Computed values

| formula | symmetry | case | theory | remark | result | experiment |
|---|---|---|---|---|---|---|
| corundum (aluminum(III) oxide) | - | H_i–C_O, charge state +3 | r2SCAN | - | Bader charge of O (one atom 1.7 Å from the defect's centre) -1.41 e; Bader charge of O (one atom 1.9 Å from the defect's centre) -1.40 e; Bader charge of Al (one atom 2.0 Å from the defect's centre) 2.50 e; Bader charge of Al (one atom 2.3 Å from the defect's centre) 2.48 e; Bader charge of O (mean over 2 atoms 2.4 Å from the defect's centre) -1.66 e; Bader charge of Al (one atom 2.4 Å from the defect's centre) 2.49 e | - |
| gas-phase reaction ScCl3(thf) → ScCl3 + THF | - | thf: tetrahydrofuran | r2SCAN-D4//PBE0-D3(BJ) | not checked against measurements | bond dissociation enthalpy at 298 K 156.9 kJ/mol | - |
| CH4/Ir(211) | - | - | detailed balance with unit sticking on optB88-vdW//rev-vdW-DF2 | the same calculation in rev-vdW-DF2 missed its lab check on binding energies | log10 of the desorption rate constant in s⁻¹ (200 °C) 11.6; log10 of the desorption rate constant in s⁻¹ (300 °C) 11.9; log10 of the desorption rate constant in s⁻¹ (400 °C) 12.0 | - |
| CH3N(CH3)NH* dissociation into N(CH3)2* and NH* on the N/Ti-terminated TiN(100) surface | - | - | rev-vdW-DF2 | - | N-N distance in the transition state (breaking bond) 1.99 Å; magnitude of the transition state's imaginary frequency (rigid slab) 528 cm-1; net Bader charge on the adsorbate in the transition state -0.83 e; zero-point correction to the forward barrier -0.11 eV | - |
| gas-phase DI process e⁻ + SiCl3(NCO) → 2e⁻ + SiCl3⁺ + NCO | - | - | ωB97M-V//ωB97X-D3(BJ) | not checked against measurements | thermochemical threshold energy at 0 K 12.86 eV | - |
| CH2CCHCCH(ads) → CH2CCHC(ads) + CH(ads) on NiSi(010) (Ni–Si termination, axis order b < a < c) | - | - | rev-vdW-DF2 | not checked against measurements | reaction energy (each species adsorbed separately) 0.19 eV | - |
| single gas-phase pair of neutral V and Xe atoms | - | lowest-lying state found, central collision (b = 0), energy in the centre-of-mass frame | scalar-relativistic PBE0 | not checked against measurements | distance of closest approach (at 1 eV) 2.336 Å; distance of closest approach (at 3 eV) 2.076 Å; distance of closest approach (at 10 eV) 1.767 Å; distance of closest approach (at 30 eV) 1.470 Å; distance of closest approach (at 100 eV) 1.149 Å; distance of closest approach (at 300 eV) 0.876 Å | - |
| α-cristobalite SiO2(101) with 4.9 Q³ silanols/nm² | - | O atom (in C2H8HfInO3; bonded to H, Hf and In) of the adsorbed product of the step Hf-O-H* + InMe3 → Hf-O-InMe2* + CH4 (earlier: HfCl4 binds at O-H and loses Cl as HCl, then H2O replaces the grafted group's Cl with OH, releasing HCl (three times)), adsorption density 0.61 nm⁻² | HSE06 ΔSCF on r2SCAN+rVV10 geometries | not checked against measurements; the product may have lower forms | core-level O 1s binding-energy shift (relative to O bonded to 2 H in gaseous H2O) -1.80 eV | - |
| layered hexagonal Ga0.75Sc0.25N held planar, containing substitutional oxygen on 12.5% of anion sites compensated by vacancies on 4.17% of cation sites | - | 0 GPa, Ga34Sc12N42O6 quasirandom supercell, single configuration | r2SCAN+rVV10 | - | effective coordination number of O 3.4; mean bond length of O 2.013 Å | - |
| clean RuAl(110) slab | - | surface Ru atom (bonded to 6 Al and 4 Ru, and to N of the adsorbate; 0.2 Å above the adsorbate-free surface's top heavy atom) beside intact adsorbed NMe3, adsorption density 1.00 nm⁻² | RPBE ΔSCF on r2SCAN+rVV10 geometries | its lab check passed, but had no case like this; its calibration, in a metal, may not carry over | core-level Ru 3d5/2 binding energy (from the Fermi level, calibrated to one measured line) 278.87 eV | - |
| amorphous In2O3 | - | O atom (bonded to 3 In; 3.03 Å from the defect) at an O vacancy (charge +2; the missing O was bonded to 3 In; nearest metals In at 2.4 Å, In at 2.6 Å, In at 2.8 Å, In at 3.8 Å and In at 3.9 Å) | LAK on r2SCAN geometries | such values missed their lab check; a learned potential made the glass | quadrupole coupling C_Q of ¹⁷O 4.02 MHz | - |
| a-HfO2 with F coverage of 6.7 nm⁻² | - | N atom (bonded to 2 C, and to Hf of the surface) of intact adsorbed pyridine, adsorption density 0.84 nm⁻² | r2SCAN ΔSCF on r2SCAN+rVV10 geometries | its lab check passed, but had no case like this; one small patch, and a learned potential made the glass; the surface is metastable, as it has a lower form | core-level N 1s binding energy (from the vacuum level of the adsorbate-free surface, calibrated to one measured line) 405.43 eV | - |
| non-crystalline InGaZnO4 | - | H atom (neighbours Ga at 1.75 Å (which has 4 O), In at 2.00 Å (4 O); nearest O at 2.41 and 2.52 Å) at interstitial H (charge -1; as H on metal; nearest metals Ga at 1.8 Å, In at 2.0 Å, Zn at 2.3 Å, Ga at 2.9 Å and In at 3.2 Å) | r2SCAN | such values missed their lab check, which had only other elements; a learned potential made the glass; usually not the lowest form at this charge; includes a lasting rearrangement of the glass | quadrupole coupling C_Q of ²H 0.051 MHz; field-gradient asymmetry η 0.13 | - |
| atomic Cl adsorbed on GaN(0001), with three Cl for every four top Ga atoms | - | 0.95/nm² coverage | r2SCAN+rVV10 | the slab has an unscreened polarization field; at best metastable, as a reacted form is lower in r2SCAN+rVV10 | net Bader charge on the adsorbate -0.35 e; vacuum level shift on adsorption 0.07 eV; magnitude of the adsorbate's Hirshfeld spin moment 0.35 μB | - |
| gaseous PtOBr | - | name: bromooxoplatinum | ωB97M-V//ωB97X-D3(BJ) | - | Pt 6s share of the extra electron's orbital in the relaxed anion 43 %; Pt 5d share of the extra electron's orbital in the relaxed anion 41 %; O 2p share of the extra electron's orbital in the relaxed anion 14 %; root-mean-square radius of the extra electron's orbital in the relaxed anion 1.5 Å | - |
| amorphous In-Ga-Zn oxide (In:Ga:Zn = 10:1:1) | - | In atom (bonded to 4 O; 3.05 Å from the defect) at an O vacancy holding one H (charge -1; as H on metal; the missing O was bonded to 3 In; nearest metals In at 2.1 Å, In at 2.1 Å, In at 3.1 Å, In at 3.6 Å and Ga at 3.7 Å) | r2SCAN | not checked against measurements; a learned potential made the glass; it may ionize in a larger cell; metals trap two of the electrons, and in HSE06 such forms are almost never as stable as charge +1; includes a lasting rearrangement of the glass; without the cell's charged background, about 0.2 eV higher per unit of positive charge; with the core hole its sign may differ | initial-state In 1s binding-energy shift (relative to its element's mean in the defect-free film) -0.13 eV; initial-state In 1s binding-energy shift (relative to the same atom without the defect) -0.04 eV | - |
| insertion channel of the gas-phase SiCl2 + WO2Cl2 reaction leading to WO2(SiCl3)Cl | - | - | PW6B95-D3(BJ)//ωB97X-D3(BJ) | the same calculation in ωB97M-V missed its lab check on transition metals' reaction enthalpies | reaction enthalpy at 298 K -108.2 kJ/mol | - |
| single Cu adatom on a pseudomorphic Rh overlayer two atomic layers thick on Cu(111) | - | - | r2SCAN+rVV10 | the slab's magnetism may be an artefact; the added element's arrangement is assumed | distance to the nearest Rh atom (at the easiest hop's saddle) 2.43 Å; height above the clean surface's outermost atom (at the easiest hop's saddle) 1.54 Å; Bader charge (at the easiest hop's saddle) 0.20 e; magnitude of its Hirshfeld spin moment (at the easiest hop's saddle) 0.00 μB | - |
| (0001)-oriented β-Si3N4 covered by NH2 and NH species at respective areal densities of 6.0 and 6.0 per nm² | - | etch step (*N)2HfF2 + HCl(g) → (*N)HfClF2 + *NH (HCl breaking the Hf-N back bond; once the site has reacted with 1 HF; Hf in place of the reacting Si atom; the site also has a dative bond to *NH; the site also has a dative bond to *NH2), cell area 1.50 nm² | r2SCAN+rVV10 | - | highest occupied level of the slab (before the step, relative to vacuum) -4.73 eV; lowest unoccupied level of the slab (before the step, relative to vacuum) -0.75 eV | - |
| amorphous Ta2O5 with 4.7 OH per nm² | - | bis(ethylcyclopentadienyl)ruthenium adsorbed on a full inhibitor layer of aniline (bound by aniline + OH* → C6H6N* + H2O; 3.9 per nm²), less one molecule per cell,, 1.27 nm² cell, gas at 10 Pa | transition-state theory on r2SCAN+rVV10 | not checked against measurements; crowded by its periodic images; one patch of a glass that a learned potential made; the slab has a lower form; with estimated vibrations | log10 of the equilibrium fractional coverage by the intact molecule, ignoring reactions (250 °C) -8.0 | - |
| NiAl | Pm-3m | (201) surface, unreconstructed, vicinal to Al-ended (100), second lowest-energy edge termination in PBEsol at midway chemical potentials, whose least coordinated atom is Al with 6 neighbours, with 0.5 more Al atoms per period than the crystal and its terraces would have | PBEsol | not checked against measurements | work function 4.44 eV | NiAl (CsCl structure (B2), Pm-3m): work function = 4.81 eV ((110) face, photoemission low-energy cutoff) |
| the gas-phase ligand exchange WCl6 + SiH3N(CH3)2 → W(N(CH3)2)Cl5 + SiH3Cl | - | - | transition-state theory with Eckart tunneling on ωB97M-V//ωB97X-D3(BJ) | not checked against measurements; part of the path wasn't followed, so the barrier may be higher | log10 of the rate constant in cm³ molecule⁻¹ s⁻¹ (100 °C, high-pressure limit) -28.3; log10 of the rate constant in cm³ molecule⁻¹ s⁻¹ (200 °C, high-pressure limit) -25.7; log10 of the rate constant in cm³ molecule⁻¹ s⁻¹ (300 °C, high-pressure limit) -24.0; log10 of the rate constant in cm³ molecule⁻¹ s⁻¹ (400 °C, high-pressure limit) -22.7 | - |
| hafnium(III) nitride | #225 | random substitution of hafnium by aluminum, 12.0 defects per 100 lattice sites, i.e. 24% of the Hf sublattice | PBEsol | - | density of states at the Fermi level 0.23 states/(eV atom) | - |
| perovskite SrHfO3 with 1 Ga for Hf and 1 F for O in 8 formula units | - | lowest arrangement found, stress-free, space group P1, pseudocubic axes a ≤ b ≤ c, single domain at 0 K and fixed strain | LDA | the same calculation in r2SCAN+rVV10 missed its lab check | lowest principal static permittivity 22.6; middle principal static permittivity 24.6; highest principal static permittivity 30.8 | - |